DFT results

SevenNet-l3i5 (machine-learned potential) run on monoclinic Lu-Co compound LuCo (space group P21/m, no. 11) (remark: doubtful: it relaxed to a cell whose proportions differ from the given one's by over 8%) finished: average volume per atom = 18.3 Å3/atom
optB88-vdW run on Cd2Hg2SeS2Te (space group Pm), +2% uniaxial strain along [010] finished: average volume per atom = 30.3 Å3/atom
DFT (PBEsol) run on orthorhombic GaAlAsSb (space group Pmm2, no. 25) finished: average volume per atom = 25.7 Å3/atom
DFT (PBEsol) run on orthorhombic V-Pt compound VPt2 (space group Cmcm, no. 63) finished: average volume per atom = 14.2 Å3/atom [experimental value: VPt2 (Immm): volume = 14.39 Å³/atom (diffraction)]
r2SCAN+rVV10 run on BeInAlS4 (space group I-4) finished: average volume per atom = 20.7 Å3/atom
DFT (PBEsol) run on trigonal strontium magnesium sulfide SrMg2S3 (space group P-3m1, no. 164) finished: average volume per atom = 20.2 Å3/atom
SevenNet-l3i5 (machine-learned potential) run on cubic tantalum gallium fluoride TaGaF6 (space group Fm-3m, no. 225) finished: average volume per atom = 23.0 Å3/atom
r2SCAN+D3(BJ) run on tetragonal calcium gold gallium germanide CaAu2GaGe (space group I4mm, no. 107) finished: average volume per atom = 20.0 Å3/atom
r2SCAN+rVV10 run on SrPtGe2Si (space group I4mm) finished: average volume per atom = 19.7 Å3/atom
hybrid DFT (HSE06) run on rhombohedral CdAlSbSe (space group R3m, no. 160) finished: average volume per atom = 29.0 Å3/atom
DFT (LDA) run on hexagonal yttrium aluminum silicide YAlSi (space group P-6m2, no. 187) finished: average volume per atom = 19.0 Å3/atom [experimental value: YAlSi (Cmcm): volume = 19.57 Å³/atom (diffraction)]
hybrid DFT (HSE06) run on tetragonal Fe-Zn-Cu compound FeZn2Cu (space group P4/mmm, no. 123) finished: average volume per atom = 13.3 Å3/atom
HSE12 run on InCu2Sn4 (space group R-3m), -2% biaxial strain in the (11-20) plane finished: average volume per atom = 22.7 Å3/atom
DFT (PBEsol) run on monoclinic ruthenium germanide RuGe2 (space group C2/m, no. 12), uniaxial strain ε = +0.5% along [100] finished: average volume per atom = 15.4 Å3/atom
DFT (r2SCAN) run on ceria (CeO2), -4.5% equibiaxial strain in (110) finished: average volume per atom = 12.8 Å3/atom [experimental value: unstrained CeO2 (Fm-3m): volume = 13.18 Å³/atom (298 K, diffraction)]
r2SCAN+SOC run on A-type La2O3 finished: average volume per atom = 16.4 Å3/atom [experimental value: La2O3 (Ia-3): volume = 18.62 Å³/atom (diffraction)]